Computed values

At the PBEsol level, TiPtSi (space group Pnma) (+2% biaxial strain in the (001) plane) shows a cell volume per atom of 14.9 Å3/atom.
According to vdW-DF-cx, TaSbS5 (space group Amm2) has a cell volume per atom of 27.0 Å3/atom.
As measured, VO2 (P42/mnm) has a volume of 9.77 Å³/atom (diffraction). At the PBEsol level, rutile VO2 shows a cell volume per atom of 9.6 Å3/atom.
Measurements on Rh2Sb (Pnma) find a volume of 15.89 Å³/atom (diffraction). At the optB86b-vdW level, Rh2Sb (space group Fm-3m) shows a cell volume per atom of 18.0 Å3/atom.
According to LDA, Al2NP (space group P-3m1) has a cell volume per atom of 11.4 Å3/atom.
According to LDA, W2MoO9 (space group P4/mmm) has a cell volume per atom of 13.5 Å3/atom.
According to PET-MAD-S 1.6 (machine-learned potential), monoclinic Cd3TeO6 (+3% biaxial strain in the (010) plane) has a cell volume per atom of 13.0 Å3/atom.
At the PBE+D3(BJ) level, SiC3 (space group Pmm2) (at 2 GPa) shows a cell volume per atom of 11.1 Å3/atom.
At the r2SCAN level, CdPbSSe (space group P3m1) shows a cell volume per atom of 32.1 Å3/atom.
In experiments on SiO2 (P3221), the volume is 12.57 Å³/atom (diffraction). At the MACE-MPA-0 (machine-learned potential) level, low quartz (SiO2) shows a cell volume per atom of 13.4 Å3/atom.
According to r2SCAN+rVV10, HfNb4C5 (space group R-3m) (-1.2% biaxial strain in the (0001) plane) has a cell volume per atom of 11.2 Å3/atom.
According to PBEsol, SnSi4C5 (space group P3m1) (-0.75% biaxial strain in the (0001) plane) has a cell volume per atom of 11.3 Å3/atom.
According to PBEsol, Pb2SSe (space group R-3m) has a cell volume per atom of 26.9 Å3/atom.
At the PET-OMat-S (machine-learned potential) level, TaSiCSn (space group Pmm2) shows a cell volume per atom of 17.1 Å3/atom.
In experiments on unstrained ZrN (Fm-3m), the volume is 11.99 Å³/atom (diffraction). According to PBEsol, rock-salt ZrN (space group Fm-3m) (+2% uniaxial strain along [001]) has a cell volume per atom of 11.9 Å3/atom.
Measurements on NbC (Fm-3m) find a volume of 11.16 Å³/atom (diffraction). According to PBE, NbC (space group P-6m2) has a cell volume per atom of 11.6 Å3/atom.